At the rVV10 level, 2H-WSe2 (remark: without LO-TO splitting) shows a highest zone-center phonon of 290 cm⁻¹. Experiment gives it a highest zone-centre phonon of 310 cm⁻¹ (resonant Raman scattering).
According to r2SCAN, BaN6 in Fddd, No. 70 (remark: without LO-TO splitting) has a highest zone-center phonon of 2163 cm⁻¹.
At the PBEsol level, ordered HgS0.25Se0.25Te0.5 in P3m1, No. 156 (on the lattice of Cd4SSeTe2) (remark: without LO-TO splitting) shows a highest zone-center phonon of 248 cm⁻¹.
According to PBEsol, ordered Ba0.5Ca0.5AgP in P-3m1, No. 164 (remark: without LO-TO splitting) has a highest zone-center phonon of 251 cm⁻¹.
According to r2SCAN, anatase-type TaNO (remark: without LO-TO splitting) has a highest zone-center phonon of 793 cm⁻¹. In the lab, TaNO (P21/c) shows a highest zone-centre phonon of 835 cm⁻¹ (powder, Raman at ambient conditions).
According to HSE06, CaRhGa in P4/nmm, No. 129 (remark: without LO-TO splitting) has a highest zone-center phonon of 242 cm⁻¹.
At the HSE06 level, La2Ge2Se in R-3m (at 2 GPa) (remark: without LO-TO splitting) shows a highest zone-center phonon of 192 cm⁻¹.
According to PBEsol, ordered Mg0.5Cd0.5GeP2 in I-4, No. 82 (on the lattice of MgCdSi2P4) (remark: without LO-TO splitting) has a highest zone-center phonon of 410 cm⁻¹.
According to PBEsol, ordered Hg0.75Zn0.25S0.5Te0.5 in Pmm2, No. 25 (+1.2% biaxial strain in the (001) plane) (remark: without LO-TO splitting) has a highest zone-center phonon of 246 cm⁻¹.
At the LDA level, ordered CdS0.5Te0.5 in Pmn2_1, No. 31 (at 2 GPa) (remark: without LO-TO splitting) shows a highest zone-center phonon of 311 cm⁻¹.
According to PET-OMat-S (machine-learned potential), ordered CuIn0.5Ga0.5SeTe in C2, No. 5 (remark: without LO-TO splitting) has a highest zone-center phonon of 199 cm⁻¹.
At the PET-OMat-S+D3(BJ) (machine-learned potential) level, Sr2SCl2 in P-3m1, No. 164 (on the lattice of Ca2SCl2) (remark: without LO-TO splitting) shows a highest zone-center phonon of 277 cm⁻¹.
According to rVV10, beta-SeO2 in Pmc2_1, No. 26 (+1.6% biaxial strain in the (001) plane) (remark: without LO-TO splitting) has a highest zone-center phonon of 858 cm⁻¹.
According to SevenNet-0 (machine-learned potential), AuCrO2 in R-3m (remark: not the ground state; without LO-TO splitting) has a highest zone-center phonon of 609 cm⁻¹.
According to r2SCAN, AgCuAl2O4 in P-6m2 (-2.4% biaxial strain in the (0001) plane) (remark: without LO-TO splitting) has a highest zone-center phonon of 866 cm⁻¹.
According to r2SCAN, BaSiF6 in Fm-3m, No. 225 (+4.5% biaxial strain in the (001) plane) (remark: without LO-TO splitting) has a highest zone-center phonon of 702 cm⁻¹.
According to r2SCAN, Sr2HfSe4 in I4/mmm (on the lattice of Ba2HfSe4) (remark: without LO-TO splitting) has a highest zone-center phonon of 234 cm⁻¹.
At the PBEsol level, La2Zn2PSbO2 in P4mm (remark: without LO-TO splitting) shows a highest zone-center phonon of 417 cm⁻¹.
According to PET-OMAD-S (machine-learned potential), CaMg2Ag4 in I4/mmm (remark: without LO-TO splitting) has a highest zone-center phonon of 367 cm⁻¹.
At the SevenNet-0 (machine-learned potential) level, GeSn2 in P3m1 (+4.5% uniaxial strain along [0001], other dimensions held) (remark: without LO-TO splitting) shows a highest zone-center phonon of 194 cm⁻¹.
According to PET-OMAD-S (machine-learned potential), Au2AgAl in Cmmm, No. 65 (remark: without LO-TO splitting) has a highest zone-center phonon of 198 cm⁻¹.
According to PBEsol, Nb2PdSi2 in Immm (remark: without LO-TO splitting) has a highest zone-center phonon of 494 cm⁻¹.
According to PBEsol+D3, ordered Cd0.5Hg0.5Se in Cm, No. 8 (remark: doubtful: this method may have relaxed the cell to another structure than the given one; without LO-TO splitting) has a highest zone-center phonon of 206 cm⁻¹.
According to MACE-MPA-0 (machine-learned potential), Sr2AuO4 in I4/mmm, No. 139 (on the lattice of Sr2CuO4) (remark: without LO-TO splitting) has a highest zone-center phonon of 786 cm⁻¹.